DFT results

| formula | space group | case | experimental value | theory | result |
|---|---|---|---|---|---|
| PdNi2 | P-3m1 | - | - | DFT (PBEsol) | lattice parameter a 2.597 Å; cell parameter along the c axis 6.162 Å; ρ 10.32 g/cc; average nearest-neighbor distance ⟨dNN⟩ 2.475 Å |
| Li2CdSnS4 | Pmn21 | - | a = 7.955, b = 6.968, c = 6.489 Å (296 K, diffraction, on the paper's own axes) | r2SCAN meta-GGA | lattice parameter a 8.005 Å; b-axis lattice constant 6.978 Å; cell parameter along the c axis 6.531 Å; ρ 3.398 g/cc; average nearest-neighbor distance ⟨dNN⟩ 2.422 Å; shortest Li–X distance (X in the first shell) 2.408 Å |
| SnAl2HfO6 | P4/mmm, tetragonal | at 4 GPa | - | DFT (PBE) | lattice parameter a 3.686 Å; cell parameter along the c axis 7.459 Å; ρ 7.328 g/cc; average nearest-neighbor distance ⟨dNN⟩ 1.986 Å; shortest Al–X distance (X in the first shell) 1.829 Å; maximum first-shell Al–neighbour separation r_max 1.900 Å |
| KInClBr | P4mm, tetragonal | - | - | DFT (PBEsol) | lattice parameter a 3.808 Å; cell parameter along the c axis 7.693 Å; ρ 4.008 g/cc; average nearest-neighbor distance ⟨dNN⟩ 3.247 Å; shortest In–X distance (X in the first shell) 3.310 Å; maximum first-shell In–neighbour separation r_max 4.012 Å |
| Li2CoCrO4 | Imma | - | - | PBE+U | lattice parameter a 5.780 Å; b-axis lattice constant 5.826 Å; cell parameter along the c axis 8.194 Å |
| GeSi3 | P3m1, trigonal | +1.5% biaxial strain in the (0001) plane | - | DFT (PBE) | lattice parameter a 3.961 Å; cell parameter along the c axis 6.419 Å; ρ 2.986 g/cc; average nearest-neighbor distance ⟨dNN⟩ 2.403 Å; shortest Ge–X distance (X in the first shell) 2.432 Å; maximum first-shell Ge–neighbour separation r_max 2.447 Å |
| In2Al3N5 | R-3m, rhombohedral | -1.2% biaxial strain in the (0001) plane | - | DFT (PBE) | lattice parameter a 3.021 Å; cell parameter along the c axis 38.15 Å; ρ 6.290 g/cc; average nearest-neighbor distance ⟨dNN⟩ 2.115 Å; shortest N–X distance (X in the first shell) 2.067 Å; maximum first-shell N–neighbour separation r_max 2.290 Å |
| Zn2SiO4 phase II | - | +1.5% biaxial strain in the (001) plane | unstrained Zn2SiO4 (I-42d): a = 7.007, c = 6.464 Å (diffraction structure refinement); unstrained Zn2SiO4 (willemite, R-3): density 4 g/cm³ (specific gravity of mineral) | r2SCAN meta-GGA | lattice parameter a 7.129 Å; cell parameter along the c axis 6.322 Å; ρ 4.606 g/cc; average nearest-neighbor distance ⟨dNN⟩ 1.736 Å; shortest Si–X distance (X in the first shell) 1.641 Å; maximum first-shell Si–neighbour separation r_max 1.641 Å |
| Ba3RuFeO6 | R-3c, rhombohedral | - | - | PBE+U | lattice parameter a 10.27 Å; cell parameter along the c axis 11.31 Å |
| μ-Nb6Fe7 | R-3m | - | - | DFT (PBE) | lattice parameter a 4.867 Å; cell parameter along the c axis 26.63 Å; ρ 8.648 g/cc; average nearest-neighbor distance ⟨dNN⟩ 2.565 Å; shortest Fe–X distance (X in the first shell) 2.432 Å; maximum first-shell Fe–neighbour separation r_max 2.906 Å |
| TiSi2C3 | P3m1, trigonal | -2.25% biaxial strain in the (0001) plane | - | DFT (PBEsol) | lattice parameter a 3.078 Å; cell parameter along the c axis 15.83 Å; ρ 3.581 g/cc; average nearest-neighbor distance ⟨dNN⟩ 1.892 Å; shortest Ti–X distance (X in the first shell) 1.956 Å; maximum first-shell Ti–neighbour separation r_max 2.074 Å |
| PbNiSn | I41/acd, tetragonal | - | - | DFT (PBE) | lattice parameter a 6.498 Å; cell parameter along the c axis 24.66 Å |